{"formula": "In4Bi2Se9 (indium bismuth selenide)", "sg": "P-1, no. 2", "xc": "B1WC", "calculated minimum direct energy gap [eV]": 1.788}
{"formula": "PtSn2Ta2S10 (platinum tin tantalum sulfide)", "sg": "P-3m1, no. 164", "case": "at the lattice parameters of PtSn2V2S10", "xc": "rev-vdW-DF2", "average nearest-neighbor distance [angstrom]": 2.497, "mean bond length between the Ta site and its 6 nearest neighbours [angstrom]": 2.502}
{"formula": "ordered PbHf0.5Zr0.5F6", "sg": "C222, no. 21", "xc": "HSE06 hybrid DFT", "density [g cm⁻³]": 6.670, "average nearest-neighbor distance [angstrom]": 2.122, "a [angstrom]": 7.539, "lattice constant b [angstrom]": 11.14, "c-axis lattice parameter [angstrom]": 5.407, "mean bond length between the Pb site and its 10 nearest neighbours [angstrom]": 2.700}
{"formula": "intermetallic Pt7Cu", "sg": "Fm-3m, no. 225", "case": "external pressure of 5 GPa", "xc": "WC", "average DOS within approximately ±0.2 eV of the Fermi level [states/eV per atom]": 1.176}
{"formula": "CrW3C2N2", "sg": "P3m1", "xc": "HSE06 hybrid DFT", "average DOS within approximately ±0.2 eV of the Fermi level [states/eV per atom]": 0.284}
{"formula": "Mg2NiO4 (magnesium nickel oxide)", "sg": "Cmmm, no. 65", "xc": "DFT (PBEsol)", "formation enthalpy [eV/atom]": -2.01}
{"formula": "Ni3Al", "sg": "I4/mmm", "observed": "Ni3Al (Pm-3m): density = 7.293 g/cm³ (X-ray)", "xc": "r2SCAN meta-GGA", "a [angstrom]": 3.621, "c-axis lattice parameter [angstrom]": 6.712, "density [g cm⁻³]": 7.665, "average nearest-neighbor distance [angstrom]": 2.468}
{"formula": "ordered Sn0.5Si0.5O2", "sg": "P4122, no. 91", "xc": "OFR2", "remark": "doubtful", "reciprocal of the direction-averaged inverse hole effective mass [m_0]": 3.031}
{"formula": "La3NbO7", "sg": "Pnma", "observed": "volume = 14.94 Å³/atom (diffraction)", "xc": "r2SCAN meta-GGA", "volume per atom [A^3/atom]": 15.1}
{"formula": "GaAs (gallium arsenide)", "sg": "Cmcm, no. 63", "observed": "GaAs (zincblende, F-43m): formation enthalpy = -74 kJ/mol", "xc": "WC", "remark": "doubtful: it includes the strain energy of another functional's geometry", "formation enthalpy [eV/atom]": -0.06}
{"formula": "intermetallic NiAuCu3In", "sg": "P3m1, no. 156", "xc": "HSE06 hybrid DFT", "average DOS within approximately ±0.2 eV of the Fermi level [states/eV per atom]": 0.312}
{"formula": "Rh2Pt7", "sg": "Fmmm", "xc": "r2SCAN meta-GGA", "average DOS within approximately ±0.2 eV of the Fermi level [states/eV per atom]": 1.857}
{"formula": "Ni2NbGe2 (nickel niobium germanide)", "sg": "I4/mmm, no. 139", "xc": "PET-OMat-S (machine-learned potential)", "softest optical mode frequency at q = 0 (negative if unstable) [1/cm]": 130.4}
{"formula": "CaIrSiSn", "sg": "Cmc21, no. 36", "case": "external pressure of 2 GPa", "xc": "HSE06 hybrid DFT", "calculated energy gap [eV]": 0.00}
{"formula": "Ge4Si7C", "sg": "P3m1, no. 156", "xc": "HISS", "calculated energy gap [eV]": 0.23}
{"formula": "HfWSe4 (hafnium tungsten selenide)", "sg": "P2/m, no. 10", "xc": "rVV10", "formation enthalpy [eV/atom]": -0.68}
{"formula": "Cr6InP (chromium indium phosphide)", "sg": "Pm-3, no. 200", "xc": "DFT (PBEsol)", "average DOS within approximately ±0.2 eV of the Fermi level [states/eV per atom]": 0.725, "Hill shear modulus [GPa]": 107.6, "VRH Young's modulus [GPa]": 275.3, "elastic tensor component C11 [GPa]": 365.4, "elastic tensor component C12 [GPa]": 128.6, "elastic tensor component C44 [GPa]": 101.0}
{"formula": "C12H14Cl4N4O2Pt", "sg": "P-1", "case": "at 3 GPa", "xc": "r2SCAN+D3(BJ)", "remark": "doubtful", "reciprocal of the direction-averaged inverse hole effective mass [m_0]": 4.109}
{"formula": "Sr3HfSnO7", "sg": "I4mm", "xc": "MS-PBEl", "reciprocal of the direction-averaged inverse hole effective mass [m_0]": 1.388}
{"formula": "HfSn3S3Se5", "sg": "P3m1, no. 156", "case": "biaxial ε∥ = +2%, (0001) plane", "xc": "rev-vdW-DF2", "strong-absorption onset (α = 10 μm⁻¹) [eV]": 1.533, "reflectance at 589 nm [%]": 39.06, "n(589 nm)": 3.846, "extinction coefficient κ (λ = 589 nm)": 1.326, "n(193 nm)": 1.352, "extinction coefficient κ (λ = 193 nm)": 2.318}
{"formula": "Li2ReO3", "sg": "R-3c", "observed": "a = 4.971, c = 14.788 Å (neutron powder diffraction)", "xc": "DFT (PBEsol)", "remark": "not the ground state", "a [angstrom]": 4.915, "c-axis lattice parameter [angstrom]": 14.90, "density [g cm⁻³]": 7.931, "average nearest-neighbor distance [angstrom]": 2.034}
{"formula": "half-Heusler BiPtTb", "case": "at the lattice parameters of TbPtSb", "xc": "BEEF-vdW", "average DOS within approximately ±0.2 eV of the Fermi level [states/eV per atom]": 2.059, "Fermi velocity averaged over the Fermi surface [10⁵ m/s]": 0.442, "DOS spin polarization near EF [%]": -94.27, "largest single-site spin moment (m_max) [μB]": 5.705}
{"formula": "intermetallic MgPdGa", "sg": "I4mm, no. 107", "xc": "DFT (PBEsol)", "volume per atom [A^3/atom]": 15.7}
{"formula": "SnGeBi4Te8", "sg": "C2/m", "xc": "B1WC", "calculated energy gap [eV]": 1.01}